{"formula": "TaPt3", "sg": "P4/mmm, no. 123", "xc": "EAM (force field)", "remark": "doubtful: it relaxed to a cell whose proportions differ from the given one's by over 8%; without LO-TO splitting", "top optical phonon [cm-1]": 151}
{"formula": "Hf2PtS5Se", "sg": "P3m1", "case": "+2% uniaxial strain along [1-100]", "xc": "rVV10", "energy relative to the unstrained cell [meV/atom]": 3.586, "uniaxial stress, positive in tension [GPa]": 2.609}
{"formula": "AgAlTe2", "sg": "Pmn21", "case": "+1.6% biaxial strain in the (100) plane, other dimensions held", "xc": "PBEsol", "density of states within about 0.2 eV of the Fermi level [states/eV per atom]": 0.028, "energy relative to the unstrained cell [meV/atom]": 4.819, "mean in-plane stress, positive in tension [GPa]": 1.548}
{"formula": "wurtzite MgSe", "sg": "P63mc", "case": "-4.5% biaxial strain in the (10-10) plane, other dimensions held", "xc": "PET-OMat-S (machine-learned potential)", "lowest optical phonon at the zone centre (negative if imaginary) [cm⁻¹]": 47.32}
{"formula": "Ga3Al2P2Sb3", "sg": "R3m, no. 160", "case": "+1% (0001) biaxial strain, out-of-plane dimension fixed", "xc": "r2SCAN", "energy relative to the unstrained cell [meV/atom]": 2.535, "mean in-plane stress, positive in tension [GPa]": 1.566}
{"formula": "TiNiSb", "sg": "F-43m, no. 216", "measured": "a = 5.872 Å (diffraction)", "xc": "r2SCAN", "density [g/cm³]": 7.345, "mean distance to the nearest neighbour [Å]": 2.559, "lattice constant a [Å]": 5.911, "mean distance from the Ti site to its 4 nearest neighbours [Å]": 2.559}
{"formula": "Ti4InO2S", "sg": "P-6m2, no. 187", "xc": "LDA", "remark": "doubtful: it includes the strain energy of another functional's geometry", "energy of formation [eV/atom]": -1.86}
{"formula": "WMoIrCo", "sg": "Pmmm, no. 47", "xc": "HSE06", "volume [Å³/atom]": 13.7}